- hexagonal ScIn3C3 [P6_3/mmc, no. 194]: HSE06 calculated band gap 1.11 eV
- trigonal Mn2FePtNi2 [P3m1, no. 156]: PET-OMat-S (machine-learned potential) ΔHf -0.05 eV/atom
- hexagonal YPd2Zn [P6_3/mmc, no. 194]: PET-OMAD-S (machine-learned potential) Debye temperature from elastic constants 273.7 K
- MgRuPtIn [P4/mmm]: PBEsol calculated band gap 0.00 eV
- monoclinic ordered Mg0.5Hg0.5S0.75Se0.25 [C2/m, no. 12]: HSE06 calculated band gap 0.00 eV
- rhombohedral Mg2ZrSiO6 [R3, no. 146]: r2SCAN elastic stiffness coefficient c33 346.2 GPa, elastic stiffness coefficient c44 120.7 GPa, ν (Hill average) 0.264, polycrystalline longitudinal sound velocity 9.125 km s⁻¹, transverse wave speed cT in a polycrystalline solid 5.171 km s⁻¹, Debye temperature from elastic constants 795.1 K
- CsMg2Zn2As3 [Pmmm]: HSE06 calculated band gap 1.46 eV
- tetragonal SrCuSCl [P4/nmm, no. 129]: OFR2 ΔHf -1.48 eV/atom
- trigonal Fe7Al2 [P-3m1, no. 164], pressurized to 5 GPa: r2SCAN net magnetic moment μ 1.81 μB/atom
- tetragonal Ir3PdCu2 [P4mm, no. 99]: PBEsol+DMFT maximum dynamically screened moment of a d shell in the paramagnetic state 0.037 μ_B, largest instantaneous d-shell moment m_inst 0.793 μ_B, mass enhancement factor 1.012
- tetragonal Hg2Be5S7 [I-4m2, no. 119]: r2SCAN calculated band gap 1.25 eV
- rhombohedral CaSiF6 [R-3, no. 148], under uniaxial strain of -1% in the [0001] direction: HSE06 calculated lowest direct bandgap 9.759 eV, median optical transition energy 20.04 eV
- monoclinic C7H5N [Pc, no. 7]: LDA (remark: doubtful) direction-averaged hole mass mh (harmonic mean) 2.870 m₀
- monoclinic LiZr3O6 [Cm, no. 8]: N12 (remark: doubtful: it includes the strain energy of another functional's geometry) ΔHf -3.03 eV/atom
- KAcFeH6 [P3m1]: r2SCAN (remark: without LO-TO splitting) highest-frequency Γ mode without LO–TO splitting 1624 cm^-1
- fergusonite YNbO4 [C2/c]: r2SCAN average volume per atom 12.3 Å3/atom; vs measured: volume 12.22 Å³/atom (diffraction)
- monoclinic ZrSnSe2Te2 [P2/m, no. 10]: rev-vdW-DF2 average volume per atom 30.0 Å3/atom
- trigonal ordered Zn0.5Hg0.5S0.5Se0.5 [P3m1, no. 156], (10-10) biaxial strain, ε = -3%: r2SCAN strain energy 14.05 meV per atom, half-trace of the in-plane stress tensor (compression negative) -2.915 GPa
- hexagonal La2GaAl2Sb [P-6m2, no. 187]: TM average volume per atom 24.6 Å3/atom
- LiMgFeO3 [Imm2], -0.75% uniaxial strain along [001]: PBEsol (remark: doubtful: it relaxed to a cell whose proportions differ from the given one's by over 8%) direction-averaged hole mass mh (harmonic mean) 1.535 m₀, maximum local spin moment 3.807 μ_B, strain energy 0.392 meV per atom, uniaxial tensile stress (negative in compression) -1.634 GPa
- rhombohedral Pd2Se3 [R-3m, no. 166]: rev-vdW-DF2 average volume per atom 19.6 Å3/atom
- orthorhombic Zr2MnCu [Immm, no. 71], (001) biaxial strain, ε = +3%: r2SCAN average volume per atom 17.2 Å3/atom
- monoclinic Ag2CdSnTeS2Se [Cm, no. 8], under uniaxial strain of -1.2% in the [010] direction: SCAN0 calculated band gap 1.54 eV
- Mn2Rh3Ge [P-3m1]: SevenNet-0 (machine-learned potential) average volume per atom 14.1 Å3/atom
- monoclinic In8Al2P8BiSb [Pm, no. 6]: PBEsol average volume per atom 26.3 Å3/atom
- cubic CoPd7 [Fm-3m, no. 225]: HSE06 elastic stiffness coefficient c44 83.39 GPa, maximum local spin moment 2.586 μ_B, ν (Hill average) 0.337, polycrystalline longitudinal sound velocity 4.709 km s⁻¹, transverse wave speed cT in a polycrystalline solid 2.333 km s⁻¹, Debye temperature from elastic constants 317.6 K
- tetragonal ScPt2Cd [P4/mmm, no. 123]: PET-MAD-S 1.6 (machine-learned potential) ΔHf -0.91 eV/atom
- pyrite-type LiO2, pressurized to 2.5 GPa: PET-MAD-S 1.6 (machine-learned potential) average volume per atom 8.8 Å3/atom; vs measured: LiO2 (Fm-3m) at ambient pressure: volume 8.59 Å³/atom (diffraction)
- monoclinic HfMnAu6 [C2/m, no. 12]: PBEsol electronic density of states near the Fermi level (within about 0.2 eV) 0.407 states/eV per atom, spin polarisation of the electronic states near the Fermi level -14.00 %, Hill shear modulus 41.91 GPa, VRH Young's modulus 116.0 GPa, maximum local spin moment 4.119 μ_B, ν (Hill average) 0.384
- Sc4Li4Te7Se [R3m]: PET-OMAD-S (machine-learned potential) average volume per atom 25.3 Å3/atom
- trigonal HfCSi2O8 [P3, no. 143]: r2SCAN average electron effective mass 0.66 m₀
- orthorhombic Eu2SnSeTe2 [Imm2, no. 44]: HSE06 (remark: doubtful: it includes the strain energy of another functional's geometry) energy per atom referenced to the Immm atomic arrangement 4.926 meV per atom